compound  symmetry  case  method  remark  result  experimental value
Tb2CoGeO6  P21/c  -  DFT-HSE06  4f levels left out  calculated band gap 4.30 eV  -
cobalt nickel silicide (CoNiSi4)  I4_1/amd  -  DFT-r2SCAN  -  shear modulus 89 GPa; Young's modulus 232 GPa  -
TlSr6Ag3Te14  P63/mcm  -  r²SCAN+rVV10  -  magnetic moment 0.00 μB per atom  -
MgCdZn2Si3As6S  P1  -  r²SCANh  -  magnetic moment 0.00 μB per atom  -
CdB4N4(0001) surface  P-6m2  -  DFT-r2SCAN  -  surface energy 0.05 J/m²  -
ScSbSe3  P6_3/m  carriers: electrons  HSE06 with spin-orbit coupling where it matters, at 300 K  -  density-of-states mass of the electrons in HSE06 2.57 mₑ  -
CrAs  P63/mmc  -  DFT-r2SCAN  -  density 6.31 g/cm³; cohesive energy 3.58 eV/atom; states at Fermi level 0.325 per eV per atom  CrAs (B31 (MnP type), Pnma): density 6.81 g/cm³
tin sulfide (Sn3S4)  C2/m  -  a photodiode's simulation (drift-diffusion, with HSE06's gap and carriers and r²SCAN+rVV10's spectrum)  -  photodiode bandwidth 7.34 GHz; bandwidth-efficiency product 7.27 GHz; saturation current density 1448.5 A/cm²; quantum efficiency at 980 nm 99 %  -
CdSb2O4  P42/mbc  (110) surface  DFT-r2SCAN  -  ionization energy 6.26 eV  -
hexagonal GeSb2Te4  R-3m  -  DFT-HSE06  -  calculated least direct gap 0.61 eV  -
magnesium vanadium oxide (Mg3VO4)  Pm-3m  temperature: 300, grain: 20  Boltzmann equation in r²SCAN+U  without scattering by spins  mean lattice thermal conductivity at 300 K by the Boltzmann equation in r2SCAN+U 44.66 W/(m K); lattice thermal conductivity in its worst direction at 300 K by the Boltzmann equation in r2SCAN+U 44.66 W/(m K); ratio of the best direction's lattice thermal conductivity to the worst's at 300 K by the Boltzmann equation in r2SCAN+U 1.00; mean lattice thermal conductivity in r2SCAN+U at 300 K in grains of 20 nm 12.8 W/(m K)  -
sodium strontium bromide (NaSrBr3)  R3c  -  G0W0 with spin-orbit coupling  -  calculated band gap 7.17 eV  -
β-ReO2  -  -  DFT (LDA)  -  magnetic moment 0.00 μB per atom  -
CuAu-ordered GaAlAs2  -  temperature: 300  DFT-HSE06  -  lattice thermal conductivity along c at 300 K by the Boltzmann equation in HSE06 39.26 W/(m K)  Al0.5Ga0.5As (alloy, F-43m): thermal conductivity 11 W/(m K) (alloy)
zinc arsenide (ZnAs)  Pbca  temperature: 300  r²SCAN+rVV10  -  lattice thermal conductivity along c at 300 K by the Boltzmann equation in r2SCAN 3.94 W/(m K)  thermal conductivity 2 W/(m K) (295 K, total conductivity measured at 2-400 K)
cadmium scandium telluride (CdScTe)  P4/nmm  -  r²SCAN+rVV10  -  spin polarisation of the current, negative for the minority spin 0.00 %; root-mean-square Fermi velocity 5.07 10⁵ m/s; lowest plasma frequency of any direction 3.81 eV; resistivity times mean free path 14.4 10⁻¹⁶ Ω m²; resistivity times mean free path, along the best axis 13.7 10⁻¹⁶ Ω m²; resistivity times mean free path, along the worst axis 16.1 10⁻¹⁶ Ω m²  -
La2ZnGaSiAsO2  R3m  -  DFT-r2SCAN  -  magnetic moment 0.00 μB per atom  -
CaC6  P6/mmm  spin-orbit: if heavy  DFT-r2SCAN  -  logarithmic mean energy of the phonons that couple in r2SCAN, with any correction for spin-orbit coupling 25.6 meV; London penetration depth without defects in r2SCAN, with any correction for spin-orbit coupling 47 nm; coherence length without defects in r2SCAN, with any correction for spin-orbit coupling 27 nm; spread of the superconducting gap over the Fermi surface in r2SCAN, with any correction for spin-orbit coupling 46 %; product of λ and the phonons' mean square energy in r2SCAN, with any correction for spin-orbit coupling 4674 meV²  -
2H-SnS2  P-3m1  carriers: holes  a model fitted to full electron-phonon transport (PBEsol, on bands fitted to HSE06's)  -  peak power factor with holes 9 μW/(cm K²)  -
magnesite (MgCO3)  -  -  rev-vdW-DF2  -  magnetic moment 0.00 μB per atom  -
thallium terbium fluoride (TlTbF4)  P3m1  -  DD-r²SCANH  4f levels left out  excess of the least direct gap over the band gap by DD-r2SCANH 0.21 eV  -
Ca4CoHf5Ti5TaO28  P1  -  r²SCAN+rVV10  -  bulk modulus 183 GPa  -
calcium magnesium mercury arsenide (Ca4MgHgAs4)  P2_1  -  DFT-r2SCAN  -  bulk modulus 47 GPa  -
beryllium gallium tin oxide (Be2Ga2SnO7)  Cmc2_1  -  DFT-r2SCAN  -  calculated least direct gap 2.95 eV  -